First-principles data

Compound	Symmetry	Case	Method	Remark	Volume [Å³ per atom]	expt.
La4TiCAs4	No. 187	at 6 gigapascals	PET-OMat-S (machine-learned potential)	-	29.3	-
CoPdGe2	No. 31	-1.5% [100] uniaxial strain	PBEsol	-	14.2	-
zinc-blende GaP	F-43m	+0.8% biaxial strain in the (001) plane	PBE+D3	-	21.1	unstrained GaP (F-43m): volume 20.24 Å³/atom (diffraction)
WO3 (tungstic oxide)	No. 129	-	PET-OMAD-S (machine-learned potential)	-	13.9	volume 13.83 Å³/atom (diffraction)
NbTa5IrPt	Pmm2	-1% biaxial strain in the (100) plane	PET-MAD-S 1.6 (machine-learned potential)	-	16.7	-
HfZr2TiSe8	No. 10	(100) biaxial strain, ε = +1%	rev-vdW-DF2	-	24.5	-
SnSi5C6	R3	+0.8% biaxial strain in the (0001) plane	PBEsol	-	11.3	-
warwickite Fe2BO4	No. 62	-	PBE+U	-	10.3	Fe2BO4 (P21/c): volume 9.83 Å³/atom (diffraction)
AlB3N4	No. 12	(001) biaxial strain, ε = -1%	rVV10	doubtful: the cell may not be fully relaxed	9.1	-
delta-dinickel silicide	-	-	PET-OMAD-S (machine-learned potential)	-	10.6	volume 10.92 Å³/atom (diffraction)
Ag2CuSn	No. 156	at 2 gigapascals	LDA	-	16.6	-
BiSbSTe2	Cm	-	PET-OMAD-S (machine-learned potential)	-	29.9	-
MoSiC2	No. 46	-	PET-OMAD-S (machine-learned potential)	-	11.5	-
ScGa3Al2P6	No. 156	-	PBEsol	-	21.1	-
TaIrCo2	No. 123	-	PBE	-	13.2	-
matlockite-type SrFCl	-	(001) biaxial strain, ε = +1.2%	PBEsol	-	19.5	unstrained SrFCl (P4/nmm): volume 19.74 Å³/atom (diffraction)
AuBiTeSe	No. 160	-	PBEsol	-	25.4	-
MgCdSi	No. 119	-	SevenNet-0 (machine-learned potential)	-	22.6	-
In3PSb2	No. 44	-0.75% [100] uniaxial strain	MACE-MPA-0 (machine-learned potential)	-	32.4	-
Au (gold)	No. 225	-	PBE	-	17.9	volume 16.96 Å³/atom (diffraction)
Ta2W2S5Se3	No. 8	(100) biaxial strain, ε = +3%	optB88-vdW	-	21.4	-
GeSiCSn	No. 160	+1% [0001] uniaxial strain	LDA	-	17.8	-
TaNb2VO10	No. 6	-	vdW-DF-C09	-	13.4	-
NbVN2	No. 25	(001) biaxial strain, ε = +0.75%	r²SCAN	-	9.8	-